Computed values

| crystal | symmetry | case | method | remark | result | expt. |
|---|---|---|---|---|---|---|
| monoclinic Hf<sub>2</sub>ZrTiSi<sub>4</sub> | Pm | ε = -4.5% along [100], all other strain components zero | SevenNet-0 (machine-learned potential) | - | energy relative to the unstrained cell 29.86 meV/atom; uniaxial stress, positive in tension -13.04 GPa | - |
| trigonal Sc<sub>2</sub>In<sub>3</sub>YN<sub>6</sub> | P3m1 | - | r2SCAN meta-GGA | - | bulk modulus 190 GPa | - |
| TiAl3-type Pd<sub>3</sub>In | I4/mmm | - | TASK | - | calculated band gap 0.0 eV | - |
| tetragonal TaPtNi<sub>2</sub> | P4/mmm | - | DFT (PBEsol) | - | bulk modulus 259 GPa | - |
| monoclinic Ti<sub>2</sub>V<sub>4</sub>MoWGe<sub>4</sub> | Cm | in the Ti<sub>2</sub>V<sub>4</sub>MoWSi<sub>4</sub> lattice | HISS+SOC | - | density of states within about 0.4 eV of the Fermi level 0.361 states/eV per atom | - |
| C5H10N10O2 | P-1 | - | r2SCAN+D3(BJ) | doubtful: the cell isn't fully relaxed | volume 10 Å³ per atom | volume 10.41 Å³/atom (100 K, diffraction) |
| Ba2WAlO6 | Fm-3m | - | PET-MAD-S 1.6 (machine-learned potential) | - | volume 12 Å³ per atom | - |
| orthorhombic Ba<sub>2</sub>PbAsBi | Cmc2<sub>1</sub> | - | EV93 | - | calculated smallest direct gap 0.232 eV | - |
| tetragonal ErAuAg | I4mm | - | HSE06 hybrid DFT | - | calculated band gap 0.0 eV | - |
| MnCu3Zn4 | P4/mmm | -0.75% biaxial strain in the (100) plane | PBEsol+DMFT | - | largest lasting moment of a d shell in the paramagnet 2.620 μB; largest instantaneous moment of a d shell 2.980 μB | - |
| orthorhombic GaNbF<sub>8</sub> | Amm2 | in the InNbF<sub>8</sub> lattice | HSE06+D3 | - | mean distance to the nearest neighbour 1.832 Å; mean distance from the Ga site to its 6 nearest neighbours 2.059 Å | - |
| NbW2Se6 | Cm | - | optB86b-vdW | - | density of states within about 0.2 eV of the Fermi level 0.416 states/eV per atom | - |
| orthorhombic NiRu<sub>3</sub>Co<sub>2</sub> | Amm2 | biaxially strained by +4.5% in the (100) plane | r2SCAN meta-GGA | - | lattice constant a 4.015 Å; lattice constant b 2.748 Å; lattice constant c 14.11 Å; density 10.24 g/cm³; mean distance to the nearest neighbour 2.538 Å; shortest distance from Ru to its first shell of neighbours 2.540 Å | - |
| orthorhombic BaGe<sub>3</sub>S<sub>4</sub> | Cmmm | - | DFT (PBEsol) | - | lowest optical phonon at the zone centre (negative if imaginary) -177.0 cm⁻¹ | - |
| La2O3 | Pnma | - | DFT (PBEsol) | - | bulk modulus 107 GPa | La2O3 (P-3m1): bulk modulus 113 GPa (powder, high-pressure equation of state) |
| orthorhombic RuCo<sub>3</sub>Si<sub>8</sub> | Cmmm | - | LAK | - | density of states within about 0.4 eV of the Fermi level 0.378 states/eV per atom | - |